DFT results

1. Mg$_5$Gd in #10: GGA-PBEsol V/N 24.3 Å3/atom
2. TiV$_2$MoO$_6$ in #146, (11-20) in-plane biaxial strain of +2.4%: r²SCAN (remark: doubtful) c 14.65 Å, theoretical density 5.339 g/cm3, avg. NN distance r$_{NN}$ 1.988 Å, minimum first-shell distance around Ti 1.922 Å, distance from titanium to the furthest atom in its first coordination sphere 2.115 Å, out-of-plane strain normal to (11-20) -2.707 %
3. Fe$_2$Pt$_3$Co in #12: PBEsol+SOC magnetic moment 1.51 μB/atom
4. Pd$_3$Ge in #140: r2SCAN+SOC average DOS within approximately ±0.4 eV of the Fermi level 0.309 states/eV per atom
5. Hf2SnSSe5 in Cm: r2SCAN+rVV10 hole effective mass (harmonic mean over directions) 0.529 m_0
6. LaHf$_2$Ga$_2$ in #139: r²SCAN theoretical density 9.055 g/cm3, avg. NN distance r$_{NN}$ 2.819 Å, unit-cell edge length a 4.346 Å, c 12.34 Å, mean distance d$_{avg}$ of the 8 nearest atoms from the Hf site 2.949 Å
7. MgAgTe$_2$ in #38: r²SCAN electron-phonon coupling strength λ 0.465, electron MFP at 300 K 5.532 nm
8. Tl$_2$MnSnS$_4$ in #121: HSE calculated electronic band gap 1.46 eV
9. 3R-YCuO$_2$: RPA@r2SCAN formation energy from the elements -2.65 eV atom⁻¹
10. Cs$_2$VI$_3$F in #71: HSE V/N 37.6 Å3/atom
11. NaCuHgSnSe4 in I-4, -2.4% biaxial strain in the (110) plane: GGA-PBEsol energy relative to the unstrained structure 7.003 meV atom⁻¹, average in-plane normal stress (+ tensile, − compressive) -1.719 GPa
12. hcp Sc: HISS V/N 25.7 Å3/atom [experiment: volume = 25.00 Å³/atom (diffraction)]
13. Ca$_2$AuAs in #225: r²SCAN V/N 23.6 Å3/atom
14. SbNO in #81: GGA-PBEsol V/N 18.8 Å3/atom
15. AgCuCdSiTe4 in I-4, +2% biaxial strain in the (110) plane: mBEEF V/N 30.2 Å3/atom
16. NaAg3Br3I in P4/mmm: PET-OMAD-S (machine-learned potential) (remark: doubtful: the cell and its end members may not have kept one structure) enthalpy of mixing ΔH$_{mix}$ from the Pm-3m end members Na$_4$Br$_3$I and Ag$_4$Br$_3$I 13.81 meV atom⁻¹
17. TiAgZnAl in #47: HSE (remark: doubtful: it relaxed to a cell whose proportions differ from the given one's by over 8%) wavenumber of the lowest-lying optical phonon at the Brillouin zone centre (negative if imaginary) 89.09 cm^-1
18. BiTiO$_3$ in #167: GGA-PBEsol (remark: without LO-TO splitting) ω$_{max}$(Γ) 645 cm^-1
19. Al$_3$PAsSb in #156, (11-20) in-plane biaxial strain of +0.8%: HSE calculated electronic band gap 1.06 eV
20. LiZnAs in #194: r²SCAN formation energy from the elements -0.52 eV atom⁻¹
21. AgCuAl2 in P63mc: DFT-LDA V/N 14.7 Å3/atom
22. ordered Sn$_{0.125}$Si$_{0.875}$ in #115, (001) in-plane biaxial strain of +2.4%: PBE0 calculated minimum direct energy gap 1.488 eV
23. Pt$_5$AlSn in #123: MS-PBEl average DOS within approximately ±0.2 eV of the Fermi level 0.443 states/eV per atom
24. KLa$_2$NbO$_6$ in #12, (010) in-plane biaxial strain of -1.5%: GGA-PBEsol calculated minimum direct energy gap 3.833 eV